r²SCAN gives ScTiTaOs4Al [P4/mmm] a B_0 of 253 GPa.
the study of a defect (r²SCAN+rVV10, along one configuration coordinate) predicts that Tl on Pb's site in Pb3CdI8 [P63mc] has a width of the acceptor-related luminescence band at room temperature of 0.39 eV and a Huang-Rhys factor of the defect of 47.3.
r²SCAN predicts that CaPr2Y2Pt2Bi [I-42m] (remark: 4f moments left out) has a net spin moment of 0.03 μB/atom.
HSE predicts that ordered In0.5Ga0.5Sb [Pna2_1] has a net spin moment of 0.00 μB/atom.
r²SCAN+D4 predicts that the (0001) face of Zr2GeTe2 [P-3c1] has an electron work function of 5.21 eV.
r²SCAN gives the vanadium rhenium cobalt boride VReCo2B2 [Pmn2_1] a crystal density of 10.97 g/cm³, an energy relative to the most stable decomposition products of -3 meV per atom, a cohesive energy of 6.12 eV/atom and an electronic density of states at the Fermi level N(E_F) of 0.31 per eV per atom.
r²SCAN gives KFe10GaGe2As2 [Pm] a G of 41 GPa and an elastic modulus (E) of 108 GPa.
r²SCAN gives the Nb-Co-Ga compound Nb4CoGa [P4/nbm] a theoretical band gap E_g of 0.00 eV.
r²SCAN gives Ta41Sb8Se8 [P4/mmm] a B_0 of 89 GPa.
r²SCAN gives an interstitial hydrogen atom in Ca-Pd-Bi compound Ca3Pd15Bi2 [P-6m2] a H–host binding energy for a single guest atom of 0.79 eV and a volume change on inserting one H atom of 3.0 Å³.
r²SCAN gives MgWO4 [C2/m] a crystal density of 5.62 g/cm³, an energy relative to the most stable decomposition products of 49 meV per atom and a cohesive energy of 6.10 eV/atom. When MgWO4 (P2/c) is measured, the density is 6.89 g/cm³.
r²SCAN gives Ga10Si2O19 [Cmc2_1] a crystal density of 4.80 g/cm³, an energy relative to the most stable decomposition products of 84 meV per atom and a cohesive energy of 5.14 eV/atom.
r²SCAN predicts that RbLa2Te3 [P-3m1] has a B_0 of 33 GPa.
r²SCAN+rVV10 predicts that NiPd3Te4Se4 [P3m1] has an exfoliation energy of 40.1 meV/Å² and an E_exf (no vdW term) of 19.0 meV/Å².
r²SCAN predicts that the (010) face of Gd7HfV7SiO32 [Cm] has a surface energy per unit area of 0.66 J/m².
r²SCAN predicts that SrB12O19 [Pmn21] has a G of 153 GPa and an elastic modulus (E) of 350 GPa.
r²SCAN+U+rVV10 gives the (101) face of Mn(H2PO4)2 [C2/c] a surface energy per unit area of 0.25 J/m².
r²SCAN gives Bi4Nb10TcTeO36 [P1] a crystal density of 6.36 g/cm³, an energy relative to the most stable decomposition products of 20 meV per atom and a cohesive energy of 5.93 eV/atom.
r²SCAN predicts that K2InCr2HfSe8 [C2/m] (remark: the magnetic order is undecided) has a largest atom-resolved magnetic moment of 2.91 μB, a magnetization of 0.16 T, an abs((N_↑ − N_↓)/(N_↑ + N_↓)) at E_F of 30 % and an energetic preference for ferromagnetism over the lowest-lying alternative ordering of 1 meV per magnetic atom.
r²SCAN gives the (11-20) face of Al8B4C3 [R-3c] a surface energy per unit area of 1.44 J/m².
DD-r²SCANH with spin-orbit coupling predicts that OsSiTe [Pmn2_1] has a DD-r²SCANH direct–fundamental gap difference E_g,dir − E_g of 0.31 eV.
r²SCAN predicts that the Sr-Ca-Ir compound SrCa6Ir [C2/c] has a surface energy γ of the lowest-energy face in its most stable termination of 0.41 J/m² and a work function Φ for the most stable facet and termination of 2.59 eV.
HSE predicts that Sr2CuGaO3S [P4/nmm] has a theoretical smallest valence-to-conduction band separation at the same k-point of 2.06 eV and a theoretical band gap in the presence of spin-orbit coupling of 2.05 eV. Experiment gives it a band gap of 2.43 eV (powder, diffuse reflectance).
r²SCAN gives the (01-12) surface of Ta2V4O9 [P-3c1] (remark: on (01−12), next to O and V) an E_a(H2(g) dissociative adsorption, r2SCAN) of 0.18 eV, an energy barrier for H2 dissociation from the molecularly adsorbed state (r²SCAN) of 0.55 eV, an energy of the H2 dissociation transition state with the r2SCAN functional of 0.18 eV and a r2SCAN energy of H2 fragments coadsorbed on neighboring sites of -0.24 eV.